How well do first-principles methods describe Ruddlesden–Popper antiperovskite Li7O2Br3?

### Volume
| source | value | notes |
|---|---|---|
| MACE-MPA-0 (machine-learned potential) | 14.47 Å³/atom | calculated |
| PET-OMat-S (machine-learned potential) | 14.28 Å³/atom | calculated |
| DFT-PBE | 14.29 Å³/atom | calculated |
| vdW-DF3-opt1 | 13.67 Å³/atom | calculated |
| WC | 13.96 Å³/atom | calculated |
| DFT-r2SCAN | 13.92 Å³/atom | calculated |
| DFT-PBEsol | 13.65 Å³/atom | calculated |
| r2SCAN0 | 13.7 Å³/atom | calculated |
| r2SCAN+rVV10 | 13.69 Å³/atom | calculated |
| r2SCAN+D4 | 13.75 Å³/atom | calculated |
| lab | 14.66 Å³/atom | diffraction |

### Lattice constant c
| source | value | notes |
|---|---|---|
| DFT-HSE06 | 21.69 Å | calculated |
| DFT-r2SCAN | 21.61 Å | calculated |
| DFT-PBEsol | 21.39 Å | calculated |
| lab | 21.61 Å | diffraction |

### Lattice constant a
| source | value | notes |
|---|---|---|
| DFT-PBEsol | 3.914 Å | calculated |
| DFT-HSE06 | 3.921 Å | calculated |
| DFT-r2SCAN | 3.931 Å | calculated |
| lab | 4.035 Å | diffraction |